Simulation summary

According to HSE06 hybrid DFT, zinc-blende AlP (F$\bar{4}$3m) has a B$_{0}$ of 90 GPa. Experimentally, it has a bulk modulus of 95 GPa.
At the optB86b-vdW level, AlB2-type CrB$_{2}$ shows a shear modulus (isotropic average) of 191 GPa, an E (polycrystalline average) of 461 GPa, a Poisson coefficient ν in the isotropic approximation of 0.206, an elastic stiffness constant C$_{11}$ of 612 GPa, an elastic stiffness constant C$_{12}$ of 140 GPa and an elastic stiffness constant C$_{13}$ of 110 GPa. Experiment gives it a shear modulus of 175 GPa (single crystal, 300 K, rectangular parallelepiped resonance), a Young's modulus of 540 GPa, a Poisson's ratio of 0.206 (single crystal, 300 K, rectangular parallelepiped resonance), a C11 of 583.7 GPa (single crystal, 300 K, rectangular parallelepiped resonance), a C12 of 117.3 GPa (single crystal, 300 K, rectangular parallelepiped resonance) and a C13 of 119.7 GPa (single crystal, 300 K, rectangular parallelepiped resonance).
At the r2SCAN+D4 level, rutile TiO2 (P42/mnm) shows a length of lattice vector a of 4.584 Å and a lattice constant c of 2.950 Å. Measurements on it find a = 4.59 Å (tP6).
At the MS2 level, KTP-type RbTiO(PO$_{4}$) shows a shear modulus (isotropic average) of 54.8 GPa, an E (polycrystalline average) of 136 GPa, a Poisson coefficient ν in the isotropic approximation of 0.243, an elastic stiffness constant C$_{11}$ of 163 GPa, an elastic stiffness constant C$_{12}$ of 43.5 GPa and an elastic stiffness constant C$_{13}$ of 50.3 GPa.
According to OFR2, alpha-Zn$_{3}$P$_{2}$ (P4$_{2}$/nmc) has a volume of 18.0 Å³ per atom. When it is measured, the volume is 18.59 Å³/atom (diffraction).
At the vdW-DF2 level, GaMo$_{4}$S$_{8}$ (F$\bar{4}$3m) shows a length of lattice vector a of 10.098 Å. Experiment gives it a = 9.73 Å (single crystal, X-ray diffraction).
At the revPBE level, Hf$_{2}$InC MAX phase shows a volume of 18.1 Å³ per atom.
At the vdW-DF-cx level, Tl$_{2}$Hg$_{3}$Te$_{4}$ (C2/c) shows a calculated E$_{g}$^dir of 0.42 eV. When Tl2Hg3Te4 (C2/c) is measured, the optical gap is 0.9 eV (at an unstated temperature).
At the r2SCAN, Reuss's bound at 300 K level, Re$_{2}$P (Pnma) shows a B$_{0}$ of 303 GPa. Experiment gives it a bulk modulus of 304 GPa (powder).
At the GGA-PBE level, HoN (Fm$\bar{3}$m) shows a ΔE$_{f}$ of -1.72 eV/atom. Measurements on HoN (Fm-3m) find a formation enthalpy of -356 kJ/mol (rock salt).
At the r2SCANh level, Co$_{3}$S$_{4}$ (Fd$\bar{3}$m) shows a calculated E$_{g}$^dir of 1.80 eV.
According to revPBE+D3, hexagonal YInO$_{3}$ (P6$_{3}$cm) (remark: of the electrons alone, at long wavelengths) has a n of 2.10 and a linear birefringence of 0.0437.
According to G₀W₀@r2SCAN, rhombohedral B4C (R-3m) (on the r2SCAN structure) has a calculated E$_{g}$ of 2.66 eV. Experimentally, B4C (R-3m) has a band gap of 2.0 eV (icosahedral).
According to BLYP, wolframite-type MgMoO$_{4}$ has a static dielectric constant κ of 16.7. In the lab, MgMoO4 (C2/m) shows a static permittivity of 7.07 (ceramic, microwave frequency).
At the DFT-LDA level, IrSi$_{3}$ (P6$_{3}$mc) shows a length of lattice vector a of 4.715 Å and a lattice constant c of 6.270 Å. In the lab, it shows a = 4.35, c = 6.63 Å (hexagonal).
According to vdW-DF3-opt2, Pt has a shear modulus (isotropic average) of 55.6 GPa, an E (polycrystalline average) of 156 GPa, a Poisson coefficient ν in the isotropic approximation of 0.402, an elastic stiffness constant C$_{11}$ of 326 GPa, an elastic stiffness constant C$_{12}$ of 237 GPa and an elastic stiffness constant C$_{13}$ of 237 GPa. As measured, it has a shear modulus of 62 GPa, a Young's modulus of 170 GPa (fcc, 293 K), a Poisson's ratio of 0.39 (298 K), a C11 of 347 GPa (fcc) and a C12 of 251 GPa (fcc).
At the PBE0 level, Ba6Ge25 (P4132) shows a volume of 25.2 Å³ per atom.
At the r2SCAN+D3 level, double perovskite Ba$_{2}$MgWO$_{6}$ (Fm$\bar{3}$m) (remark: the highest polar mode's) shows an ω$_{TO}$(Γ) of 600 1/cm.
According to LAK, AgAuTe$_{4}$ (P2/c) has a B$_{0}$ of 27 GPa. Measurements on it find a bulk modulus of 41.1 GPa (low-pressure monoclinic P2/c, single crystal, 300 K, high-pressure XRD).
At the HSE06 hybrid DFT level, Na$_{3}$Si$_{17}$ (Fd$\bar{3}$m) shows a volume of 19.9 Å³ per atom.
According to LAK, Tl$_{2}$TeI$_{6}$ (P2$_{1}$/c) has a volume of 44.4 Å³ per atom. When it is measured, the volume is 40.12 Å³/atom (diffraction).
At the r2SCAN+D4 level, AgVO$_{2}$(IO$_{3}$)$_{2}$ (Pccn) shows a ΔE$_{f}$ of -0.96 eV/atom.
At the HSEsol level, NaSb (P2$_{1}$/c) shows a volume of 29.0 Å³ per atom. In experiments on it, the volume is 29.80 Å³/atom (diffraction).
At the vdW-DF-cx level, GdPd$_{3}$ (Pm$\bar{3}$m) shows a length of lattice vector a of 4.083 Å. When GdPd3 (Pm-3m) is measured, a = 4.092 Å (cubic AuCu3 type, 300 K, powder X-ray diffraction).